{"formula": "In1 La2 O6 Sc1", "sg": "P2₁/c", "xc": "r2SCAN+D3(BJ)-ATM", "volume [Å^3/atom]": 13.6}
{"formula": "Ag2 Ga3 La3 Ni1", "sg": "P-62m", "xc": "DFT-r2SCAN", "volume [Å^3/atom]": 22.4}
{"formula": "SrCaZnN2", "sg": "I4mm", "xc": "DFT-PBEsol", "volume [Å^3/atom]": 17.2}
{"formula": "Mo1 Nb7", "sg": "I4/mmm", "xc": "MACE-MPA-0 (machine-learned potential)", "volume [Å^3/atom]": 17.8}
{"formula": "Be3 Mg1 Po4", "sg": "P-43m", "xc": "DFT-PBEsol", "volume [Å^3/atom]": 27.5}
{"formula": "O8 P2 Sn1 Zn1", "sg": "C2/m", "xc": "DFT-PBEsol", "volume [Å^3/atom]": 11.7}
{"formula": "wurtz-stannite AgCd₂GaSe₄", "xc": "DFT-PBEsol", "volume [Å^3/atom]": 26.3}
{"formula": "SiO₂ (silicon dioxide)", "sg": "P2₁2₁2₁", "xc": "DFT-HSE06", "volume [Å^3/atom]": 15.1, "measured": "volume 15.57 Å³/atom (diffraction)"}
{"formula": "Mo6 Ta2 Ti1", "sg": "P-31m", "xc": "PET-MAD-S 1.6 (machine-learned potential)", "volume [Å^3/atom]": 16.2}
{"formula": "Au1 Cu1 Sn1", "sg": "P4/nmm", "xc": "DFT-PBEsol", "volume [Å^3/atom]": 17.9}
{"formula": "C3 Cr2 Ta2", "sg": "C2/m", "xc": "DFT-r2SCAN", "volume [Å^3/atom]": 10.9}
{"formula": "ordered Mg₀.₄Zn₀.₆S₀.₈Se₀.₂", "sg": "Cm", "xc": "DFT-HSE06", "volume [Å^3/atom]": 21.7}
{"formula": "ScTaGa", "sg": "P4/nmm", "xc": "PBEsol+SOC", "volume [Å^3/atom]": 18.9}
{"formula": "Co3 Fe12 Ni1", "sg": "Pm-3m", "xc": "DFT-PBEsol", "volume [Å^3/atom]": 11.0}
{"formula": "Co8 Fe1", "sg": "C2/m", "xc": "EAM (force field)", "volume [Å^3/atom]": 11.2}
{"formula": "Al2 Ga3 N2 P3", "sg": "Cm", "xc": "DFT-PBEsol", "volume [Å^3/atom]": 16.0}